DFT results

| Formula | Symmetry | Functional | Remark | Longitudinal wave velocity of the polycrystalline aggregate [km s⁻¹] | Polycrystalline transverse sound velocity [km s⁻¹] | Debye temperature from elastic constants [K] | measured |
|---|---|---|---|---|---|---|---|
| Al2GaIn2P5 | Cm | GGA-PBEsol | - | 5.888 | 3.272 | 386.1 | - |
| Al4GaAsSb4 | P1 | GGA-PBE | doubtful: it relaxed to a cell whose proportions differ from the given one's by over 8% | 4.649 | 2.680 | 289.2 | - |
| Ge5C3 | P-43m | MACE-MPA-0 (machine-learned potential) | - | 6.737 | 3.252 | 445.4 | - |
| CsI | Fm-3m | LDA | - | 2.245 | 1.114 | 99.84 | CsI (CsCl structure, Pm-3m): longitudinal speed of sound 2.212 km/s (polycrystal, derived from elastic constants and density, VRH average); CsI (CsCl type, Pm-3m): transverse speed of sound 1.276 km/s (286 K, Hill average from single-crystal constants, ultrasonic pulse); CsI (Pm-3m): Debye temperature 102 K |
| Ga2InAl3Sb6 | P1 | PET-OMAD-S (machine-learned potential) | - | 4.063 | 2.237 | 239.7 | - |
| Ga2B2Sb3P | Fmm2 | PET-OMat-S (machine-learned potential) | - | 4.883 | 2.784 | 331.2 | - |
| InAl3B2N6 | P1 | GGA-PBEsol | - | 9.672 | 5.585 | 876.4 | - |
| diamond cubic Si | - | GGA-PBE | - | 8.728 | 5.274 | 635.4 | longitudinal speed of sound 9101 m/s, transverse speed of sound 5.34 km/s, Debye temperature 630 K (approximate value) |
| In5AlP5As | P1 | PET-OMAD-S (machine-learned potential) | - | 4.774 | 2.563 | 291.7 | - |
| cubic GaSb | - | vdW-DF-cx | doubtful | 3.972 | 2.234 | 239.4 | longitudinal speed of sound 4.26 km/s (298 K), transverse speed of sound 2.52 km/s, Debye temperature 265 K (bulk value) |
| Cs4IBr3 | Im-3m | GGA-PBE | - | 2.180 | 1.224 | 114.2 | - |
| zincblende InSb | F-43m | PET-OMAD-S+D3(BJ) (machine-learned potential) | - | 3.316 | 1.873 | 192.7 | longitudinal speed of sound 3.59 km/s (293 K), transverse speed of sound 1.91 km/s (293 K), Debye temperature 202 K |
| delta-HfN | - | CHGNet 0.3.0 (machine-learned potential) | - | 4.738 | 1.810 | 269.8 | Debye temperature 421 K (B1, calorimetric, computed per mole of metal atoms, not per mole of all atoms, low-temperature specific heat) |
| Al4SbAs3 | P-43m | PBE+D3(BJ) | - | 5.555 | 3.135 | 356.8 | - |
| rocksalt YP | Fm-3m | GGA-PBE | - | 6.125 | 3.670 | 426.6 | - |
| cubic TiSrO3 | - | LDA | - | 8.407 | 4.921 | 719.3 | longitudinal speed of sound 8.03 km/s (perovskite, isotropic aggregate), transverse speed of sound 4.77 km/s (perovskite, isotropic aggregate), Debye temperature 515 K (from heat capacity below 9 K, on a single crystal) |
| PbSbAsO6 | P312 | LDA | - | 5.183 | 2.757 | 386.8 | - |
| fcc Ac | - | PET-OMat-S (machine-learned potential) | - | 1.877 | 0.856 | 80.49 | - |
| Cd2ZnMg3S3Se3 | P31m | GGA-PBEsol | - | 4.490 | 2.107 | 243.6 | - |
| alpha-Ge | - | PET-OMat-S (machine-learned potential) | - | 4.703 | 2.881 | 328.3 | longitudinal speed of sound 5.295 km/s (cubic, 0 K), transverse speed of sound 3.207 km/s (cubic, 0 K), Debye temperature 374 K (compiled low-temperature limit) |
| zincblende CdSe | - | LDA | - | 3.717 | 1.685 | 187.8 | CdSe (P63mc): longitudinal speed of sound 3.57 km/s (single crystal, low temperature, resonant Brillouin scattering), transverse speed of sound 1.54 km/s (single crystal, 300 K, piezoelectrically active shear mode), Debye temperature 180 K |
| AgTe3 | Im-3m | MACE-MPA-0 (machine-learned potential) | - | 3.224 | 1.661 | 180.3 | - |
| zincblende SiGe | F-43m | GGA-PBEsol | - | 6.266 | 3.792 | 445.8 | - |
| rocksalt PbTe | - | GGA-PBEsol | - | 3.124 | 1.806 | 185.3 | longitudinal speed of sound 2910 m/s, or 2.91 km/s (rock-salt, ultrasonic), transverse speed of sound 1610 m/s (300 K, ultrasonic pulse-echo), Debye temperature 125 K (cubic, single crystal) |